DFT results

## BaN2Si (Cmce, No. 64)
r2SCAN results
volume: 15.2 Å3/atom
expt.: volume = 15.09 Å³/atom (150 K, diffraction)

## brannerite-type thorium titanate
r2SCAN results
volume: 12.9 Å3/atom
expt.: volume = 12.86 Å³/atom (diffraction)

## B3C3Y (P6322, No. 182)
HSE06 results
volume: 11.4 Å3/atom

## Sr3LaAsSe3 (I-43m)
r2SCAN+rVV10 results
volume: 30.2 Å3/atom

## B6Sc3Si (Pmma, No. 51)
PBEsol results
volume: 10.7 Å3/atom

## Hf3Si2As4 (Pmmn)
r2SCAN results
volume: 17.9 Å3/atom

## Ga3NiSrY (I-4m2, No. 119)
r2SCAN results
volume: 21.9 Å3/atom

## Ga2Te3 (gallium(III) telluride) (C2221, No. 20)
r2SCAN+rVV10 results
volume: 30.9 Å3/atom

## Al (P63/mmc)
r2SCAN results
volume: 15.9 Å3/atom
expt.: Al (Fm-3m): volume = 16.41 Å³/atom (diffraction)

## P4Si28Zn5 (P2/m, No. 10)
r2SCAN+rVV10 results
volume: 20.9 Å3/atom

## V2O5 (vanadium pentoxide) (C2/m, No. 12)
r2SCAN+rVV10 results
volume: 12.5 Å3/atom
expt.: V2O5 (Pmmn): volume = 12.65 Å³/atom (diffraction)

## NaTe4Y2 (R-3m, No. 166)
r2SCAN+rVV10 results
volume: 32.7 Å3/atom